First-principles data

CuAu-ordered In0.5Ga0.5P (No. 115) | DFT (r2SCAN) | Debye temperature ΘD from the average sound velocity: 363.6 K
rhombohedral InScZnO4 (No. 160), under biaxial strain of -1.6% in the (11-20) plane | PET-OMat-S (machine-learned potential) | strain energy: 4.107 meV per atom | average of the two in-plane principal stresses (tension taken as positive): -3.106 GPa
trigonal FeNi3Si2 (No. 164), at 12 GPa | DFT (PBE) | mean density of states in a window of roughly ±0.2 eV centred on EF: 0.555 states/eV per atom | spin polarization near the Fermi level: -13.83 % | maximum spin magnetic moment on a single atom: 0.714 μB
MgCd2Zn2Te5 (Imm2), +2% biaxial strain in the (001) plane | DFT (PBEsol) | maximum distance from Mg to its first-shell neighbors: 2.788 Å | strain perpendicular to the (001) plane: -2.562 %
Cs2Ag4Cl4IBr (Pm), -2.4% uniaxial strain along [001] | DFT (PBEsol) | V/N: 30.7 Å³ per atom
Cd5ZnP2BiAs (Amm2) | r2SCAN+D3(BJ) | theoretical electronic band gap: 0.00 eV
brucite MgH2O2 (No. 164), applied [0001]–[1-100] shear of +2.25% | MACE-MPA-0+D3(BJ) (machine-learned potential) | strain energy: 0.404 meV per atom | tangential stress: 0.694 GPa
trigonal ordered W0.5Mo0.5SSe (No. 156), under biaxial strain of +1.5% in the (0001) plane | r2SCAN+rVV10 | theoretical Eg (direct): 1.401 eV [experiment: W0.5Mo0.5SSe (alloy, P63/mmc): optical gap 1.74 eV (nanostructure, UV-Vis absorbance)]
monoclinic NbSnS4 (No. 10) | PBE+D3(BJ) | formation energy per atom: -0.77 eV per atom
GeC, ultrathin sheet, uniaxial Δa/a0 = +1.6% at fixed transverse dimensions, with a the shortest lattice vector | HSEsol | theoretical electronic band gap: 2.78 eV
tetragonal ordered AlSb0.25As0.5P0.25 (No. 111) | PBE+D3 | formation energy per atom: -0.42 eV per atom
trigonal ordered HfSSe0.5Te0.5 (No. 156) | DFT-LDA | mean density of states in a window of roughly ±0.2 eV centred on EF: 0.226 states/eV per atom
Hf3Ti4N7 (R-3m) | DFT (PBE) | formation energy per atom: -1.71 eV per atom
tetragonal CoPt2Fe (No. 119) | EAM (force field) (remark: without LO-TO splitting) | highest Γ-point phonon frequency: 230 cm⁻¹
tetragonal NiMn (No. 123) | DFT (PBEsol) (remark: doubtful: the run may have ended in a false, metastable or unconverged electronic or spin state) | formation energy per atom: -0.09 eV per atom
lautite (CuAsS), under biaxial strain of +2.25% in the (001) plane | DFT (PBEsol) | unit-cell edge length a: 11.52 Å | length of lattice vector b: 3.843 Å | lattice parameter c: 5.220 Å | volumetric mass density: 4.904 g/cm³ | average nearest-neighbor distance: 2.278 Å | minimum first-shell distance around S: 2.271 Å [experiment: CuAsS (Pnma): a = 11.356, b = 3.754, c = 5.453 Å (diffraction, on the paper's own axes); unstrained CuAsS (lautite, Pna21): density 4.818 g/cm³ (calculated from X-ray cell)]
monoclinic ordered Ge0.5Si0.5O2 (No. 7) | PBE0@PBE | theoretical Eg (direct): 7.538 eV
trigonal ReNbTe4 (No. 156) | rev-vdW-DF2 | magnetic moment: 0.14 μB/atom
WC-type NbN (No. 187), (10-10)-plane biaxial strain: -3.6%, cell clamped out of plane | revTPSS | mean density of states in a window of roughly ±0.2 eV centred on EF: 0.113 states/eV per atom | strain energy: 80.70 meV per atom | average of the two in-plane principal stresses (tension taken as positive): -35.43 GPa
rutile TiO2 (P42/mnm) | LDA+U | relative total energy (C2/m phase taken as zero): -53.25 meV per atom
monoclinic Li4ZrCO6 (No. 5), at 16 GPa | hybrid DFT (HSE06) | theoretical electronic band gap: 6.13 eV
monoclinic ordered Mg0.25Cd0.5Zn0.25O (No. 6), uniaxial strain ε = +1% along [001] | HSE06@PBE | theoretical electronic band gap: 2.00 eV
tetragonal Pb2ZrSnO6 (No. 123) | DFT (PBE) (remark: doubtful: it includes the strain energy of another functional's geometry) | formation energy per atom: -1.84 eV per atom
W2MoSi6 (C222), +2.4% biaxial strain in the (100) plane | DFT (PBEsol) | lowest zone-centre optic mode frequency (negative when imaginary): 141.9 cm⁻¹
petedunnite (CaZnSi2O6) (C2/c), +0.75% shear strain between [100] and [010] | DFT (PBEsol) | theoretical Eg (direct): 4.239 eV
NiAs-type CrAs | DFT (r2SCAN) | mean density of states in a window of roughly ±0.2 eV centred on EF: 0.489 states/eV per atom | spin polarization near the Fermi level: 42.60 % | maximum spin magnetic moment on a single atom: 2.896 μB [experiment: CrAs (orthorhombic MnP-type, Pnma): ordered moment 1.7 μB (powder, for Cr, neutron diffraction)]
trigonal Cu3In2AlO6 (No. 164), under biaxial strain of +1% in the (10-10) plane | DFT (PBEsol) (remark: doubtful) | harmonic average of the effective mass of holes over crystal directions: 1.266 m0
monoclinic ordered Ge0.5Sn0.5S0.75Se0.25 (No. 8) | SevenNet-l3i5 (machine-learned potential) | bulk modulus B0: 33 GPa
tetragonal LaBiGa2O6 (No. 123), at 3 GPa | DFT (PBE) | unit-cell edge length a: 3.890 Å | lattice parameter c: 7.768 Å | volumetric mass density: 8.241 g/cm³ | average nearest-neighbor distance: 2.102 Å | minimum first-shell distance around Ga: 1.933 Å | maximum distance from Ga to its first-shell neighbors: 1.951 Å
Fe3PtNi4 (P4/mmm), -0.5% uniaxial strain along [001] | EAM (force field) | strain energy: 0.070 meV per atom | uniaxial tensile stress (negative in compression): -0.390 GPa
La2LuScO6 (Pm) | DFT (PBEsol) | formation energy per atom: -3.52 eV per atom
orthorhombic ordered MoS0.5Se1.5 (No. 44), under biaxial strain of +1% in the (010) plane | r2SCAN+D3(BJ) | electron effective mass: 0.63 m0